Computed values

* trigonal CdZnSe2 (space group P3m1, No. 156): r²SCAN+rVV10 and r²SCAN highest longitudinal piezoelectric constant e 0.26 C m⁻², longitudinal d_max 6.9 pC/N, largest piezoelectric shear constant d 12.6 pC/N, absolute hydrostatic piezoelectric constant d_h 1.0 pC/N, longitudinal g_max 79.8 mV m/N, maximum thickness-mode electromechanical coupling coefficient k_t² 1.0 %
* tetragonal aluminum antimonate (space group I41md, No. 109): r²SCAN cell volume per atom 10 A^3/atom
* Sm2MoO6 (space group C2/c): r²SCAN one-dimensional rms displacement of Sm atoms at 298 K 0.070 Å, one-dimensional rms displacement of Mo atoms at 298 K 0.067 Å, one-dimensional rms displacement of O atoms at 298 K 0.087 Å
* orthorhombic NbPSe (space group Immm, No. 71): r²SCAN cell volume per atom 18 A^3/atom; vs experiment: volume 17.15 Å³/atom (diffraction)
* orthorhombic MgMnZrS4 (space group Imma, No. 74): r²SCAN+U and PBEsol+U highest polar longitudinal optical phonon frequency 390 cm-1
* orthorhombic gallium(III) sulfide (space group Imm2, No. 44): r²SCAN highest longitudinal piezoelectric constant e 0.24 C m⁻², longitudinal d_max 3.7 pC/N, largest piezoelectric shear constant d 9.5 pC/N, absolute hydrostatic piezoelectric constant d_h 0.1 pC/N, longitudinal g_max 48.4 mV m/N, maximum thickness-mode electromechanical coupling coefficient k_t² 1.0 %
* D022 VNi3 (space group I4/mmm, No. 139), at a temperature of 600 K: r²SCAN (remark: metallic, and in good metals electrons carry most of the heat; by r2SCAN, their part is 54 W/(m K) at 300 K; the lattice part leaves out scattering by electrons, so may be too high) lattice thermal conductivity along the a axis 12 W/m-K, κ_L along b 12 W/m-K, c-axis lattice thermal conductivity 9.8 W/m-K
* monoclinic Na6ZnSn2 (space group C2/m, No. 12): r²SCAN phonon band center 114 cm-1, Debye characteristic temperature from the first moment of the phonon spectrum 218 K, widest gap in the phonon density of states 33 cm-1, zero-point energy 21.2 meV atom⁻¹, heat capacity per unit mass at constant volume and 298 K 0.494 J/(g K)
* monoclinic InTaO3 (space group C2/m, No. 12), free holes: r²SCAN + SOC Seebeck coefficient (1e+18 cm⁻³ doping, 900 K) 767 μV/K, Seebeck coefficient (1e+19 cm⁻³ doping, 900 K) 568 μV/K, Seebeck coefficient (1e+20 cm⁻³ doping, 900 K) 370 μV/K, Seebeck coefficient (1e+21 cm⁻³ doping, 900 K) 166 μV/K
* rhombohedral GaAl7O12 (space group R-3, No. 148), n-type carriers: HSE06 + SOC maximum S²σ/τ at 300 K 2.6 ×10¹⁰ W/(m K² s), maximum S²σ/τ at 600 K 7.3 ×10¹⁰ W/(m K² s), maximum S²σ/τ at 900 K 13 ×10¹⁰ W/(m K² s)
* alphaII-vanadyl phosphate: r²SCAN+rVV10 highest phonon frequency ω_max 1179 cm-1, frequency of the uppermost LO branch as q → 0 1174 cm-1, phonon band center 507 cm-1, Debye characteristic temperature from the first moment of the phonon spectrum 972 K, widest gap in the phonon density of states 226 cm-1, zero-point energy 94.3 meV atom⁻¹
* cubic MgPd2Sn (space group Fm-3m, No. 225): r²SCAN phonon free energy F_ph(50 K) 24 meV atom⁻¹, phonon free energy F_ph(100 K) 18 meV atom⁻¹, phonon free energy F_ph(200 K) -6 meV atom⁻¹, phonon free energy F_ph(298 K) -42 meV atom⁻¹, phonon free energy F_ph(600 K) -196 meV atom⁻¹, phonon free energy F_ph(1000 K) -459 meV atom⁻¹